Mn1 Ni5 Sb1 [#123] by BEEF-vdW => D(E) averaged from about 0.4 eV below to about 0.4 eV above EF 0.867 states/eV per atom, DOS spin polarization near EF 22.14 %, max. atomic spin moment ms 3.250 Bohr magnetons
Cu1 S4 Se4 Zr4 [#216] by LDA => D(E) averaged from about 0.4 eV below to about 0.4 eV above EF 0.315 states/eV per atom
Ti2MoAl5 [P4/mmm], neutral Ti-on-Al antisite (next to 8 Al and 4 Mo), 32-atom cell by HISS => D(E) averaged from about 0.4 eV below to about 0.4 eV above EF 0.320 states/eV per atom
Cu1 Ga1 O2 [#63] by PBEsol => mean atomic volume 11 Å3/atom [expt.: Cu1 Ga1 O2 (R-3m): volume 11.32 Å³/atom (diffraction)]
Co1 Pt3 [#221], Pd at the Co position (PdCo), 1 of 8 replaced by r2SCAN => energy of substitution 0.3 eV
Co1 Nb1 [#51] by r2SCAN+rVV10 => mean atomic volume 14 Å3/atom
γ-CuI [F-43m], (110) surface, 8.4 Å film by r2SCAN => IP 4.8 eV [expt.: CuI (F-43m): ionisation energy 6 eV (photoemission threshold)]
Cs2Pd3S4 [Fmmm], (110) surface, 5.4 Å film by HSE06 => E_vac − E_CBM 2.7 eV
Mg1 S1 Se2 Zn2 [#119], neutral vacant Se site (VSe), relative to the pure elements, supercell of 54 atoms by PET-MAD-S 1.6+D3(BJ) (machine-learned potential) => formation energy E_f 4.3 eV
As2 Pd1 Zr1(1 0 0) surface [#129], 7.7 Å thick film by r2SCAN => E_surf 1.3 J/m²
Cu2 Te3 Zr1 [#12] by PET-OMAD-S (machine-learned potential) => mean atomic volume 24 Å3/atom
ordered In0.4Al0.6P0.6Sb0.4(11-20) surface [#160], 4.2 Å thick film by HISS => computed energy band gap 2.5 eV
La1 Pt3 Sb1(1 0 0) surface [#107], 6.2 Å thick film by r2SCAN+D3(BJ) => E_vac − EF 3.8 eV
rubidium chloride [#160], S at the Cl position (SCl) (site 2 of 2), doped with 7.14% sulfur by HSE06 => computed largest energy gap near the Fermi level 2.711 eV, computed E_gap (HOMO-LUMO) 2.110 eV, net μ_spin per cell 1 Bohr magnetons [expt.: undoped RbCl (NaCl type, Fm-3m): band gap 8.2 eV]
C1 V2, (110) surface slab, ca. 7 Å thick by PBEsol => cell length a 4.981 Å, b lattice parameter 7.246 Å, average nearest-neighbor distance ⟨dNN⟩ 1.942 Å, vertical height h between the lowest and highest atoms 5.838 Å
IrGe4 [P3121], Zr substituting for Ir, 1 in 6 by rev-vdW-DF2 (remark: doubtful: it includes the strain energy of another functional's geometry) => energy of substitution 1.3 eV
Al6 Ga2 Ru1 [#157], neutral Ga antisite on the Al site (GaAl) (13-fold site), simulation box of 27 atoms by HSE06 => D(E) averaged from about 0.4 eV below to about 0.4 eV above EF 0.207 states/eV per atom
UMn4P2 [P42/mnm] by HSE06 => D(E) averaged from about 0.4 eV below to about 0.4 eV above EF 0.504 states/eV per atom
IrRh2Zn [I-4m2], (100) surface, 7.6 Å film by PBEsol => E_vac − EF 5.1 eV
Bi4 Cu3 La3 [#220], Se at the Bi position (SeBi), 1 of 16 replaced by r2SCAN => cell length a 10.06 Å, mean distance between the dopant and its 3 nearest neighbours 2.748 Å, ΔV/V (per-atom volumes) -0.757 %
cubic double perovskite strontium gallium tantalate, neutral vacant O site (VO), relative to the pure elements, supercell of 40 atoms by BLYP (remark: doubtful: it includes the strain energy of another functional's geometry) => formation energy E_f 5.1 eV
C1 La3 Sb1 [#194], Bi at the Sb position (BiSb), 1 of 6 replaced by PBEsol => energy of substitution 0.3 eV
SnGe5 [Cm] by HSE06 (remark: doubtful) => computed E_gap (HOMO-LUMO) 0.134 eV
ordered Sc0.25Al0.75N [#215] by HSE06 => Debye temperature from elastic constants 764.9 K